r2SCAN+DMFT at 600 K with no U on the anions, paramagnetic run on NbTi2O6 (space group I4_1/amd), double counting: following, bands: r2scan, kelvin: 600, wavelength: 633 finished: lowest plasmon energy (DMFT, best-conducting or mean polarization) = 1.76 eV
r²SCAN run on (001) Mo4TiCdCs2O16 surface (space group P-1) (remark: may be polar) finished: specific surface energy = 0.68 J/m²
r²SCAN run on Sn3Cd4 (space group R-3m) finished: volume per atom = 25.0 Å³ per atom
r2SCAN+rVV10 run on Ga2HgGe2Si4Se2 (space group P-3m1) finished: volume per atom = 23.5 Å³ per atom
r²SCAN run on (10-10) AlCoFe surface (space group P3m1) finished: specific surface energy = 2.40 J/m²
r2SCAN+rVV10 run on bismuth monotelluride (space group R3m) finished: volume per atom = 34.5 Å³ per atom [experiment: BiTe (P-3m1): volume 33.89 Å³/atom (diffraction)]
HSE06+D3 run on BeHg2Te3 (space group Cmc2_1) finished: volume per atom = 28.6 Å³ per atom
r²SCAN run on (001) CdCu2SiS4 surface (space group P-42m) finished: specific surface energy = 0.29 J/m²
r2SCAN+U run on nickel metavanadate (space group P2_1/c) finished: maximum local moment m_max = 1.65 μB, saturation magnetisation μ_0M_s = 0.00 T, energy of the lowest non-ferromagnetic order relative to the ferromagnetic state = -2 meV per magnetic atom
r²SCAN run on TiBe2Mg2N4 (space group R-3m) finished: volume per atom = 8.6 Å³ per atom
r²SCAN run on (02-21) IrOs3NdSb12 surface (space group R-3) finished: specific surface energy = 0.98 J/m²
r²SCAN run on rubidium niobate (space group P4mm) finished: mean sound velocity (Debye average) = 2.76 km/s, longitudinal sound velocity along the fastest direction = 6.79 km/s, minimum acoustic velocity v_min over all propagation directions = 1.65 km/s, characteristic acoustic impedance of the polycrystalline material = 22.1 MRayl, Cahill–Watson–Pohl κL,min at T = 300 K = 0.80 W/(m K)
r2SCAN+rVV10 run on Nb2Ti6Ca7O24 (space group R32) finished: volume per atom = 11.6 Å³ per atom
r²SCAN run on Sc3HfTe4 (space group P-3m1) finished: K0 = 73 GPa
r²SCAN run on (01-11) Mg2SrN2 surface (space group P-3m1) finished: E_vac − E_VBM = 3.00 eV
r²SCAN run on (110) GaCoMnV surface (space group F-43m) finished: specific surface energy = 1.88 J/m²
r²SCAN run on Mn3PbSrBa2O10 (space group Cmc2_1) finished: maximum local moment m_max = 2.42 μB, saturation magnetisation μ_0M_s = 0.00 T, energy of the lowest non-ferromagnetic order relative to the ferromagnetic state = -25 meV per magnetic atom
HSE06 run on NaGa3Se5 (space group P21/c) finished: calculated electronic band gap = 2.66 eV
r²SCAN run on V3TiO (space group P4/nmm) finished: maximum local moment m_max = 0.88 μB, saturation magnetisation μ_0M_s = 0.00 T, absolute value of the spin polarization at EF = 0.00 %, energy of the lowest non-ferromagnetic order relative to the ferromagnetic state = -10 meV per magnetic atom
PBEsol run on InLaTe (space group P4/nmm) finished: total magnetic moment per atom = 0.00 Bohr magnetons per atom
r²SCAN run on (4-3-11) Nb6Zr surface (space group R-3) finished: specific surface energy = 2.17 J/m²
r²SCAN run on (101) HfCa2O4 surface (space group Pbam) finished: specific surface energy = 1.25 J/m²
anisotropic Eliashberg theory in r2SCAN run on ZnTc16Zr4Sc3 (space group P3m1) finished: anisotropic Eliashberg Tc with the r2SCAN functional (incl. SOC correction, if any) = 15.6 K
r²SCAN run on (10-14) Ti2ScB4C surface (space group P6_3/mmc) finished: work function = 3.74 eV
r²SCAN run on Li2MgSiTe4 (space group I-4) finished: ΔEf = -0.76 eV per atom
r²SCAN run on (012) Be4Hf3LuGe4 surface (space group Fmm2) finished: specific surface energy = 1.71 J/m²
r2SCAN+rVV10 run on CrBS3 (space group R-3c) finished: ΔEf = -0.69 eV per atom
r²SCAN run on Heusler VFe2Ge finished: ΔEf = -0.14 eV per atom
r2SCAN+U run on V3Tl5O12 (space group Ia-3d) finished: ρ_calc = 7.38 g/cm^3, E_hull (compound itself excluded from the hull) = 9 meV per atom
r²SCAN run on MgScB4 (space group Pmmm) finished: ΔEf = -0.55 eV per atom
r²SCAN run on SbS2 (space group C2/m) finished: r2SCAN-calculated ε_inf = 10.68
r²SCAN run on lithium tetrafluoroberyllate (space group Cmcm) finished: ρ_calc = 2.59 g/cm^3, E_hull (compound itself excluded from the hull) = 18 meV per atom, crystal binding energy relative to isolated atoms = 4.81 eV per atom